Calculations on MgLaIrGe2 (I-4m2) with GGA-PBEsol yield a single-crystal elastic constant C33 of 189.7 GPa, a single-crystal elastic constant C44 of 72.81 GPa, a free-carrier plasma energy averaged over all directions of 3.197 eV, a bare in-plane plasma frequency ω_p,ab of 3.112 eV, an ω_p ∥ c of 3.362 eV and a direction-averaged ρλ of 21.81 10⁻¹⁶ Ω m². Calculations on Ti₂NSb (R3m, No. 160) with HSE yield a density of states within about 0.2 eV of the Fermi energy of 0.349 states/eV per atom and an avg. Fermi velocity v_F of 5.876 10⁵ m/s. Calculations on lanthanum oxide bromide (LaOBr) (P4/nmm, No. 129) (1.5 GPa) with HSE yield a lowest Γ-point phonon frequency excluding acoustic modes (imaginary reported as negative) of 92.60 cm^-1. Calculations on Na₂In₂S₃Te (C2, No. 5) with GGA-PBEsol yield a speed of sound (shear waves, polycrystal) of 1.465 km s⁻¹ and a Debye temperature from elastic constants of 161.0 K. Calculations on Mg2Hf2AsP3 (Pm) (at 6 GPa) with GGA-PBEsol yield a volume per atom of 17.6 Å^3/atom. Calculations on LiScTe2 (P-3m1) with r²SCAN yield a ΔH_f of -1.41 eV atom⁻¹. With vdW-DF-C09, we obtain for Zr₃NiAuCuAl₃ (P-6, No. 174) a ΔH_f of -0.60 eV atom⁻¹. Calculations on VMoIrAu (Pmmm, No. 47) with MS-PBEl yield a volume per atom of 14.6 Å^3/atom. With r²SCAN, we obtain for scandium orthovanadate (ScVO₄) (P2/c, No. 13) (6 GPa) (remark: without LO-TO splitting) a highest-frequency Γ mode without LO–TO splitting of 883 cm^-1. Measurements on ScVO4 (I41/a) at ambient pressure find a highest zone-centre phonon of 826.1 cm⁻¹ (powder, Raman). Calculations on VPd₂Au (P4/mmm, No. 123) (uniaxial strain ∥ [100]: -0.75%) with r²SCAN yield a lattice constant c of 7.930 Å, a theoretical density of 12.73 g/cm^3, a mean nearest-neighbor separation of 2.669 Å, a distance from gold to the closest atom in its first coordination shell of 2.742 Å, a longest Au–neighbour distance in the first coordination sphere of 2.918 Å and an average strain perpendicular to the loading direction of 0.239 %. Calculations on Hf₃C₂N (P-3m1, No. 164) ([0001], [1-100] shear strain component = +5.4%) with SevenNet-0 (machine-learned potential) yield a strain-induced change in total energy of 16.89 meV/atom and a shear stress τ of 8.337 GPa. Calculations on TlHSe (I4mm) (on the lattice of CsHSe) with HSE yield a calculated E_g of 2.60 eV.